Calculated properties

compound & space group & functional & average volume per atom [Å³ per atom] & measured \\
\hline
LuRu3B & Pm-3m & r2SCAN meta-GGA & 14.3 & - \\
Ta2Hf4O13 & Ima2, No. 46 & r2SCAN meta-GGA & 10.6 & - \\
Co2YKO5 & P4/mmm, No. 123 & r2SCAN+U+rVV10 & 12.0 & - \\
ThBC & I41/amd & r2SCAN meta-GGA & 14.7 & - \\
BaZnGe & I41md & r2SCAN meta-GGA & 27.3 & BaZnGe (P63/mmc): volume = 27.68 Å³/atom (diffraction) \\
Ra2PdTeO6 & Fm-3m & r2SCAN meta-GGA & 14.8 & - \\
Mn2YBaO6 & Pmma, No. 51 & DFT (PBE) & 11.7 & Mn2YBaO6 (P2): volume = 11.58 Å³/atom (diffraction) \\
HfGeF8 & C2/c, No. 15 & r2SCAN+rVV10 & 11.7 & - \\
CdCsSb & I41md, No. 109 & r2SCAN+rVV10 & 37.6 & - \\
ReB2 & R-3m, No. 166 & r2SCAN meta-GGA & 9.1 & ReB2 (P63/mmc): volume = 9.08 Å³/atom (diffraction) \\
RuCs2H6Te & Imm2, No. 44 & r2SCAN meta-GGA & 19.9 & - \\
CaPtC2N2 & Amm2, No. 38 & r2SCAN meta-GGA & 18.0 & - \\
AlPd2Mg & Fm-3m, No. 225 & r2SCAN meta-GGA & 14.8 & - \\
MnKCl3 & Pnma, No. 62 & DFT (PBE) & 25.0 & - \\
Ga2Ni2S5 & P-3m1, No. 164 & r2SCAN+rVV10 & 18.1 & - \\
MnO2 & P2/m & r2SCAN+U & 9.9 & MnO2 (P42/mnm): volume = 9.25 Å³/atom (diffraction) \\